We ran PBEsol+DMFT on tetragonal Mg3Sc2Ru in P4/mmm, tetragonal and found that its largest lasting moment of a d shell in the paramagnet is 0.000 μB, its largest instantaneous moment of a d shell is 1.438 μB and its mass enhancement of the quasiparticles is 1.021.
We ran DFT-r2SCAN on cubic WN2 in Fd-3m, cubic (+3.6% biaxial strain in the (001) plane) and found that its volume is 26 Å³ per atom. In experiments on unstrained WN2 (R-3m), the volume is 13.18 Å³/atom (diffraction).
We ran r²SCAN+D3(BJ) on hexagonal ordered W0.5Mo0.5SSe in P-6m2, hexagonal and found that its mean electron mass is 0.42 electron masses.
We ran DFT-r2SCAN on monoclinic ordered Hf0.25Zr0.75Al in Cm, monoclinic and found that its lowest optical phonon at the zone centre (negative if imaginary) is 47.00 cm⁻¹.
When hexagonal VTe2 in P63mc, hexagonal is calculated with BEEF-vdW, the volume is 28 Å³ per atom. Experimentally, VTe2 (C2/m) has a volume of 24.47 Å³/atom (diffraction).
When cubic YGe3 in Pm-3m, cubic is calculated with WC (remark: doubtful), the mean Fermi velocity is 7.381 10⁵ m/s.
When orthorhombic BaCuO2 in Cmcm, orthorhombic is calculated with DFT-HSE06 (remark: doubtful: a missing or small moment may come from starting with too little spin, or none), the density of states within about 0.2 eV of the Fermi level is 0.128 states/eV per atom.
When tetragonal YHfAu4 in P4/mmm, tetragonal is calculated with DFT-PBEsol, the resistivity times mean free path, ρλ (along c) is 59.34 10⁻¹⁶ Ω m².
We ran DFT-PBEsol on tetragonal Sc5Co4Fe in P4/mmm, tetragonal and found that its density of states within about 0.2 eV of the Fermi level is 0.596 states/eV per atom, its spin polarisation near the Fermi level is -22.61 %, its shear modulus (Hill average) is 61.24 GPa, its Young's modulus (Hill average) is 158.8 GPa, its elastic constant C11 is 226.5 GPa and its elastic constant C12 is 88.52 GPa.
When orthorhombic W2TiMoSe8 in Pmm2, orthorhombic is calculated with r²SCAN+rVV10 (remark: without LO-TO splitting), the top optical phonon is 333 cm⁻¹.
We ran DFT-PBEsol on tetragonal IrTiCu6 in P4/mmm, tetragonal and found that its density of states within about 0.2 eV of the Fermi level is 0.944 states/eV per atom, its shear modulus (Hill average) is 46.02 GPa, its Young's modulus (Hill average) is 127.3 GPa, its elastic constant C11 is 215.7 GPa, its elastic constant C12 is 151.1 GPa and its elastic constant C13 is 174.9 GPa.
We ran EAM (force field) on tetragonal Ta2Pd in P4/nmm, tetragonal (+2.25% shear strain between [001] and [100]) (remark: without LO-TO splitting) and found that its top optical phonon is 166 cm⁻¹.
We ran DFT-PBEsol on trigonal Ga2NP in P3m1, trigonal (remark: without LO-TO splitting) and found that its top optical phonon is 618 cm⁻¹.
We ran r²SCAN+D3(BJ) on tetragonal LiAlO2 in I-42d, tetragonal (remark: without LO-TO splitting) and found that its top optical phonon is 781 cm⁻¹.
We ran DFT-r2SCAN on cubic Sc2RuAl in Fm-3m, cubic and found that its density of states within about 0.2 eV of the Fermi level is 0.524 states/eV per atom, its mean Fermi velocity is 4.808 10⁵ m/s, its shear modulus (Hill average) is 46.59 GPa, its Young's modulus (Hill average) is 123.6 GPa, its elastic constant C11 is 160.1 GPa and its elastic constant C12 is 97.66 GPa.
When Sn2SeS3 in R-3m (-2.4% biaxial strain in the (0001) plane) is calculated with DFT-r2SCAN, the strain normal to the (0001) plane is 1.015 %.